Computed values

rhombohedral ordered SnS1.25Se0.75 (R3m), neutral Se on the S site (site 3 of 3), 24-atom supercell by r2SCAN → mean outward shift of the defect site's first shell of neighbours 0.013 Å, largest shift of a host atom 0.013 Å
rhombohedral Ca2N (R-3m), C on the N site, 25% C doping by PBE → density of states within about 0.4 eV of the Fermi level 0.417 states/eV per atom
rock-salt TiN (Fm-3m) by PBEsol → lattice constant a 4.204 Å, density 5.529 g/cm³, mean distance to the nearest neighbour 2.102 Å, shortest distance between two atoms 2.102 Å; vs expt.: a = 4.238 Å (rocksalt), density = 5.43 g/cm³ (face-centred cubic)
monoclinic Zr2SnPtS8 (C2/m), 2D sheet, layer count 2 by HSE06 → electron affinity 5.09 eV
WTi3Se5Te3 (P3m1) by rVV10 → lattice constant a 3.564 Å, lattice constant c 26.55 Å, density 6.284 g/cm³, mean distance to the nearest neighbour 2.667 Å, mean distance from Te to its 3 nearest neighbours 2.781 Å
wurtzite AlP (P63mc), (11-20) surface, 9.7 Å film by LDA (remark: doubtful: it includes the strain energy of another functional's geometry) → surface energy 1.03 J/m2
cubic ordered Ta0.5Nb0.5Co3 (Fm-3m), Mo on the Ta site, 1 in every 4 substituted by r2SCAN+rVV10 → density of states within about 0.4 eV of the Fermi level 0.823 states/eV per atom
monoclinic Sr2MgB2S6(100) slab (C2/m), 4.8 Å thick by r2SCAN+SOC (remark: doubtful: it includes the strain energy of another functional's geometry) → surface energy 0.54 J/m2
tetragonal ThAl4C4 (I4/m), Hg on the Al site, 1 in every 12 substituted by r2SCAN → density of states within about 0.4 eV of the Fermi level 0.267 states/eV per atom
chalcopyrite AgGaS2(110) slab, 12.0 Å thick by r2SCAN → mean distance to the nearest neighbour 2.314 Å, distance between the film's outermost nuclei 11.23 Å, shortest distance between two atoms 2.162 Å
BaMg2Tl (Fm-3m), Hg substituting for Tl, 1 in 8 by PBE → density of states within about 0.4 eV of the Fermi level 0.408 states/eV per atom
orthorhombic ordered TaAs0.5P0.5 (Imm2) by SevenNet-l3i5 (machine-learned potential) → volume 16.9 Å³/atom
monoclinic Hf6ZrTiN8 (Cm) by PBE → volume 11.6 Å³/atom
L10 PdPt(110) slab, 9.7 Å thick by PBEsol → density of states within about 0.2 eV of the Fermi level 1.769 states/eV per atom
InAlSb2 (R3m), neutral Sb vacancy (next to 3 Al and 1 In), 28-atom cell by PBEsol (remark: doubtful: the moment doesn't fit the electron count, so bands are partly filled on this k-mesh) → net spin moment of the cell 0.739 μB, largest spin moment on one atom 0.093 μB
monoclinic Mg5Al2 (C2/m) by PET-MAD-S 1.6 (machine-learned potential) → volume 21.1 Å³/atom
monoclinic ordered Ge0.5Si0.5O2(010) slab (Cc), 13.3 Å thick by HSE06@PBE → calculated band gap 4.53 eV
monoclinic ordered W0.5Mo0.5Si2(100) slab (C2/m), 3.9 Å thick by PBEsol → density of states within about 0.2 eV of the Fermi level 1.176 states/eV per atom
trigonal InAlAsSb(11-20) slab (P3m1), 6.5 Å thick by PBE → calculated band gap 0.77 eV
TaB, (001) thin film, ~8 Å thick by RPBE → work function 3.49 eV
monoclinic WMoS2Se2 (Pm) by HSE06@PBE → calculated band gap 1.21 eV; vs expt.: WMoS2Se2 (alloy, P63/mmc): optical gap = 1.74 eV (nanostructure, UV-Vis absorbance)
monoclinic Hg4TiGeSe8 (C2), neutral Se vacancy defect (site 3 of 4), 28-atom supercell by LDA → calculated widest gap near the Fermi level 1.037 eV, calculated gap between filled and empty levels 1.037 eV
rhombohedral CdIn4As4S(11-20) slab (R3m), 6.5 Å thick by PBE → electron affinity 4.28 eV
rhombohedral InBP2(11-20) slab (R3m), 5.4 Å thick by r2SCAN+SOC → electron affinity 4.04 eV